[DFT-r2SCAN] K₄InI₅ [I4/m, #87]: electron effective mass = 0.45 electron masses
[rVV10] MoTeS₄ [P2/m, #10] (remark: doubtful: it relaxed to a cell whose proportions differ from the given one's by over 8%): magnetic moment = 0.12 μB per atom
[DFT-PBEsol] Zn2PtAg [Pmmm]: density of states within about 0.2 eV of the Fermi level = 0.307 states/eV per atom, mean Fermi velocity = 9.307 10⁵ m/s, shear modulus (Hill average) = 43.91 GPa, Young's modulus (Hill average) = 119.9 GPa, Drude plasma energy (mean over directions) = 7.541 eV, resistivity times mean free path, ρλ (mean over directions) = 9.436 10⁻¹⁶ Ω m²
[DFT-PBEsol] InB3Sb2As2 [R3m]: lowest optical phonon at the zone centre (negative if imaginary) = 39.34 cm⁻¹
[HSE06+D3(BJ)] Ti₂PS₂ [C2/m, #12]: theoretical band gap = 0.00 eV
[DFT-PBEsol] Si4GePd3 [R3]: lowest optical phonon at the zone centre (negative if imaginary) = 57.00 cm⁻¹
[DFT-PBEsol] Ba₂SrMgS₄ [P2/m, #10] (remark: without LO-TO splitting): highest zone-center phonon = 265 cm⁻¹
[DFT (LDA)] Sn5GeSi2C2 [Cm]: volume = 21.2 Å³ per atom
[DFT-PBEsol] MgWSe₄ [P2/c, #13]: formation energy = -0.42 eV per atom
[DFT-r2SCAN] Ta₂PdRu₅Si₄ [I4/mmm, #139]: formation energy = -0.53 eV per atom
[PET-OMAD-S+D3(BJ) (machine-learned potential)] Tl2Ga3P3S3 [Pm] (remark: without LO-TO splitting): highest zone-center phonon = 393 cm⁻¹
[DFT-PBEsol] MgAl₂SnAs₄ [I-42m, #121]: volume = 25.0 Å³ per atom
[r2SCAN+rVV10] TiCuZn [P4mm, #99], same cell size and shape as TiRhZn: density of states within about 0.2 eV of the Fermi level = 0.636 states/eV per atom, spin polarisation near the Fermi level = 20.94 %, largest spin moment on one atom = 0.753 μB
[AM05] MoIr₅ [Cmmm, #65]: theoretical band gap = 0.00 eV
[DFT-r2SCAN] Ti₄Zn [I4/mmm, #139], +1.2% (100) biaxial strain: volume = 16.8 Å³ per atom
[DFT-PBEsol] YSi2TaO8 [I-4m2]: electron effective mass = 1.87 electron masses
[DFT-PBEsol] HfVInN [P-3m1, #164]: phonon-limited resistivity at 300 K = 48.6 μΩ cm
[SCAN+rVV10] CaC₂-II [C2/c, #15]: volume = 15.9 Å³ per atom; vs measured: CaC2 (P-1): volume 16.32 Å³/atom (diffraction)
[PET-OMat-S (machine-learned potential)] Y3Au2Ga [P4/mmm]: volume = 23.2 Å³ per atom
[DFT-r2SCAN] CsCdAs [P4/nmm] (remark: without LO-TO splitting): highest zone-center phonon = 168 cm⁻¹
[DFT-r2SCAN] PtPdNi₂Si₂ [P4mm, #99], [001] axis strained uniaxially by +0.8%: density of states within about 0.2 eV of the Fermi level = 0.154 states/eV per atom, Drude plasma energy (mean over directions) = 3.653 eV, Drude plasma energy (in the basal plane) = 3.829 eV, Drude plasma energy (along c) = 3.275 eV, resistivity times mean free path, ρλ (mean over directions) = 27.36 10⁻¹⁶ Ω m², resistivity times mean free path, ρλ (in the basal plane) = 24.84 10⁻¹⁶ Ω m²
[SG4] Ga₆PNSb₄ [C222, #21]: theoretical band gap = 0.00 eV
[DFT-PBEsol] CsRbCaCl₄ [I4mm, #107], +2.4% (001) biaxial strain: mean electronic relative permittivity = 2.544, long-wavelength refractive index (mean over directions) = 1.595, birefringence (extraordinary less ordinary index) = 0.008
[HSE06+D3(BJ)] SiCl3Br [Pmn21]: volume = 29.7 Å³ per atom
[optB88-vdW] Sn₂S₃ [P-3m1, #164]: density of states within about 0.2 eV of the Fermi level = 0.417 states/eV per atom
[DFT-HSE06] TlBiS2 [R3m], on the lattice of TlBiSe2 (remark: without LO-TO splitting): highest zone-center phonon = 232 cm⁻¹
[DFT (LDA)] Mg₈Cu₂AlZn [P422, #89]: volume = 18.5 Å³ per atom
[r2SCAN0] PbSnS₂ [R-3m, #166], (0001) in-plane biaxial strain of +1.5%, no out-of-plane cell relaxation (remark: doubtful): theoretical band gap = 0.91 eV; vs measured: unstrained PbSnS2 (Pnma): optical gap 1.05 eV
[PET-OMAD-S (machine-learned potential)] TaVGe [P4/nmm]: formation energy = -0.43 eV per atom
[DFT-PBEsol] Ta3Ti2CN4 [P-6m2]: formation energy = -1.17 eV per atom
[HISS] K2PtSeS [C2/c] (remark: doubtful: it includes the strain energy of another functional's geometry): energy of mixing from K2PtSe2 and K2PtS2 in the Immm structure = 8.066 meV/atom
[SCAN] Mg₂LaInSi [I4mm, #107] (remark: doubtful: it includes the strain energy of another functional's geometry): formation energy = -0.48 eV per atom